First-principles data

We ran DFT (PBEsol) on ordered NbSe₀.₂₅S₀.₇₅ in P-6m2, No. 187 and found that its elastic constant C33 is 366.8 GPa, its elastic constant C44 is 124.3 GPa, its maximum phonon frequency at Γ (simulation cell) is 379.5 cm^-1, its energy relative to the composition-weighted average of NbS and NbSe in their P-6m2 forms is -2.567 meV atom⁻¹, its Voigt-Reuss-Hill Poisson ratio ν_VRH is 0.270 and its longitudinal sound speed in the polycrystalline material is 6.628 km/s. We ran hybrid DFT (HSE06) on ordered Sn₀.₂₅Si₀.₂₅Ge₀.₅ in P-4m2, No. 115 (-2.25% biaxial strain in (001), no Poisson relaxation) and found that its calculated energy band gap is 0.69 eV. When Ca2Pd3In in R-3m is calculated with DFT (PBEsol) (remark: without LO-TO splitting), the highest-frequency Γ mode without LO–TO splitting is 246 cm^-1. When InGa2NAs2 in Cm is calculated with DFT-LDA, the volume is 19.4 A^3/atom. When Ca₄GeS₅ in I4, No. 79 is calculated with hybrid DFT (HSE06), the formation energy is -1.88 eV/atom. When SnClBr₃ in Cc, No. 9 is calculated with r2SCAN+D3(BJ), the average distance from the Sn site to its 6 nearest neighbors is 2.619 Å. In the lab, Al2Pt (Fm-3m) shows a formation enthalpy of -252 kJ/mol (quoted from the de Boer and Pretorius compilations). When Al₂Pt in I4/mcm, No. 140 is calculated with DFT (r2SCAN), the formation energy is -0.71 eV/atom. When Co₂ZnSn in Fm-3m, No. 225 (under biaxial strain of +0.8% in the (110) plane) is calculated with DFT (PBEsol), the magnetic moment per atom is 0.09 μ_B/atom. We ran DFT (PBEsol) on Ga₄AlP₂As₃ in R3m, No. 160 (under biaxial strain of -3% in the (0001) plane) and found that its volume is 20.7 A^3/atom. We ran PET-OMat-S (machine-learned potential) on YTi₂Mn₃ in P4/mmm, No. 123 (using the YTi₂Ru₃ cell parameters) (remark: without LO-TO splitting) and found that its highest-frequency Γ mode without LO–TO splitting is 223 cm^-1. We ran SevenNet-0 (machine-learned potential) on ordered YSb₀.₂As₀.₈ in Immm, No. 71 and found that its formation energy is -1.45 eV/atom. When Na₂RuBr₆ in R-3, No. 148 is calculated with rVV10 (remark: without LO-TO splitting), the highest-frequency Γ mode without LO–TO splitting is 222 cm^-1. We ran DFT (r2SCAN) on Fe₃N₂ in I4/mmm, No. 139 (+1.5% [100] uniaxial strain, lateral dimensions fixed) (remark: not the ground state) and found that its magnetic moment per atom is 0.00 μ_B/atom. We ran DFT (PBEsol) on Mg₂Hg₂SSe₃ in P3m1, No. 156 and found that its volume is 26.6 A^3/atom. As measured, unstrained KLaS2 (R-3m) has a volume of 28.79 Å³/atom (300 K, diffraction). When KLaS2 in R-3m (+1.5% uniaxial strain along [1-100]) is calculated with PBEsol+D3, the volume is 28.1 A^3/atom. When CdZn₃Se₃Te in R3m, No. 160 is calculated with DFT-LDA, the lowest zone-center optical phonon frequency (negative if imaginary) is 31.97 cm^-1.